Simulation summary

a Mg3Ag2(105) slab in I4/mmm was studied in r²SCAN, where its specific surface energy equals 0.88 J/m^2.

Within HSE06 without dispersion (on r²SCAN+D4's structures), AgBiO2 in P2_1/m (scheme: MBD-FI, parts: layers) is found to have an exfoliation energy (HSE06, no vdW correction) of 6.9 meV/Å^2.

Within GW (G0W0@r²SCAN), Al2Ge2O7 in C2/c (start: r²SCAN) is found to have a computed electronic band gap of 7.01 eV.

Within r²SCAN, a Sn2Te5(20-3) slab in C2/m is found to have a workfunction of 4.75 eV.

Sr4Al6O12S in I-43m was studied in an estimate of Ce³⁺'s light (PBEsol ΔSCF and a learned potential's force constants, scaled to measurement), where its predicted energy of the 5d–4f luminescence of Ce³⁺ equals 3.79 eV.

a Tb2PtAl4Si2(103) slab in I4/mmm was studied in r²SCAN, where its workfunction equals 3.16 eV.

Substitutional As on the Si site in GeSiS4 in I-4 was studied in r²SCAN, against HSE06's band edges, where its donor depth below Ec equals 1.59 eV, its defect acceptor level above the valence band edge equals 2.14 eV and its deepest defect transition level, from the nearer of the VBM and CBM equals 1.59 eV.

PdSb2 in Pa-3 was studied in r²SCAN+rVV10, where its cell volume per atom equals 22.8 Å3/atom. When it is measured, the volume is 22.45 Å³/atom (diffraction).

CsGaS3 in P2_1/c was studied in r²SCAN, where its heat of formation equals -1.00 eV per atom.

ZrTi(SO4)4 in P-3 (spin-paired calculation) was studied in r²SCANh, where its cell volume per atom equals 12.9 Å3/atom.

Within r²SCAN+rVV10, BaInBi in P3m1 is found to have a heat of formation of -0.77 eV per atom.

Within r²SCAN, a Gd2Pt(112) slab in Pnma is found to have a workfunction of 3.27 eV.

Within RPBE, a LiZn2Ga(001) slab in Pmmn (remark: relaxed again to a volume 10% larger than its try's) is found to have a C adsorption energy (RPBE) of 3.94 eV.

Within r²SCAN+rVV10, Hg2CdTe3 in Cc is found to have a net magnetic moment μ of 0.00 μB/atom.

The (11-1) surface of Zn2Sn2As3P in C2 was studied in band alignment in G0W0 (on r²SCAN's bands), where its ionization energy (G0W0) equals 5.65 eV and its EA (G0W0, most stable surface) equals 4.69 eV.

Within r²SCAN, Ru2B in P-3m1 is found to have a spontaneous magnetization of 0.00 T and an absolute DOS spin polarization at EF of 0.00 %.

Sr3GeO in Pnma was studied in HSE, where its computed Eg^dir equals 0.73 eV and its bandgap calculated with spin–orbit coupling (SOC) equals 0.69 eV.

Within GGA-PBEsol, a NbAs(105) slab in I4_1md is found to have a specific surface energy of 2.18 J/m^2.

Ba2SrAl3N5 in P-1 (spin-paired calculation) was studied in r²SCAN, where its cell volume per atom equals 15.6 Å3/atom.

Within r²SCAN, a GdHfRh2(212) slab in P4/mmm is found to have a workfunction of 3.36 eV.

Within vdW-DF3-opt2, Ta5Se2 in I4/mmm is found to have a ρ of 13.49 g/cm³, a signed distance to the hull of all other phases (positive above) of 3 meV per atom and an electronic density of states at the Fermi level N(EF) of 0.63 per eV per atom.

Within r²SCAN, Sc2SiSe in I4_1/amd is found to have a net magnetic moment μ of 0.00 μB/atom.

Within r²SCAN, CeIrGeO in P4/nmm (remark: the magnetic order is undecided) is found to have a net magnetic moment μ of 0.19 μB/atom.

a Pd2AgAu(0001) slab in R3m was studied in RPBE, where its specific surface energy equals 0.60 J/m^2.